DFT results

rhombohedral sodium lutetium sulfide NaLuS2 [R-3m, No. 166], geometry optimized with r2SCAN; G₀W₀@r2SCAN, plus r2SCAN's shift by spin-orbit coupling; theoretical band gap 4.0 eV
KAg2PS4 [I-42m]; GGA-PBEsol; theoretical band gap 1.2 eV [experiment: band gap = 2.92 eV (powder, optical absorption edge)]
Pb3Bi(PO4)3 [Cc]; vdW-DF-cx; theoretical band gap 3.8 eV
In2Te3 [Imm2], on the r2SCAN+rVV10 structure; B3LYP; theoretical band gap 1.2 eV [experiment: In2Te3 (defect zincblende, F-43m): band gap = 1.12 eV]
alpha-Na2B4O7; HSE06+D3; theoretical band gap 6.5 eV
Cs2In2(Te4O10)(TeO3)2 [P-1]; MS2; theoretical band gap 3.3 eV
CaC2 [I4/mmm]; HSEsol; theoretical band gap 2.4 eV
B1 LiCl; r2SCAN0; theoretical band gap 9.1 eV [experiment: band gap = 9.4 eV (NaCl structure)]
tetragonal strontium copper oxide SrCu2O2 [I41/amd, No. 141], geometry optimized with r2SCAN; PBEsol with ACBN0's U's; theoretical band gap 2.7 eV [experiment: band gap = 3.2 eV (p-type)]
orthorhombic α-CuSCN; r2SCAN0; theoretical band gap 4.7 eV [experiment: CuSCN (phase not stated): band gap = 3.6 eV]
monoclinic gallium tin selenide Ga4SnSe7 [Pc, No. 7]; revPBE; theoretical band gap 1.6 eV [experiment: band gap = 2.55 eV]
triclinic thallium tantalum sulfide Tl4Ta2S11 [P-1, No. 2]; HSE; theoretical band gap 2.4 eV
chalcopyrite ZnGeP2 [I-42d], on the r2SCAN structure; evGW0; theoretical band gap 2.1 eV [experiment: band gap = 2.2 eV (chalcopyrite, 0 K, direct)]
ZnS2 [Pa-3], on the r2SCAN structure; HLE17; theoretical band gap 2.3 eV [experiment: band gap = 2.7 eV]
scheelite SrWO4 [I41/a, No. 88], geometry optimized with r2SCAN; DD-r2SCANH with spin-orbit coupling; theoretical band gap 7.5 eV
Tl3AsSe3 [R3m]; r2SCAN, corrected for spin-orbit coupling; theoretical band gap 0.9 eV [experiment: band gap = 1.3 eV]